DFT results

- In3GaSb4 (space group P-43m): PBEsol average volume per atom 33 A^3/atom
- LiLaGeP2 (space group Pmmm): r2SCAN (remark: doubtful: it includes the strain energy of another functional's geometry) heat of formation -0.8 eV per atom
- Ti3CN2 (space group P-3m1), +1.5% biaxial strain in the (11-20) plane: PET-OMAD-S (machine-learned potential) average volume per atom 10 A^3/atom
- TiV2NbO8 (space group Immm): SevenNet-0 (machine-learned potential) average volume per atom 11 A^3/atom
- alpha-Si3N4: PBE calculated band gap Eg 4.7 eV [lab value: optical gap = 5.6 eV (powder, diffuse reflectance edge)]
- BaPbLaPO6 (space group F-43m), +1% biaxial strain in the (001) plane: HSE06@PBE calculated Eg^dir 4.425 eV
- Pd2AuAg (space group Pmm2): SevenNet-0 (machine-learned potential) average volume per atom 17 A^3/atom
- ordered Ti0.6Zr0.4N (space group R-3m): MACE-MPA-0 (machine-learned potential) heat of formation -1.7 eV per atom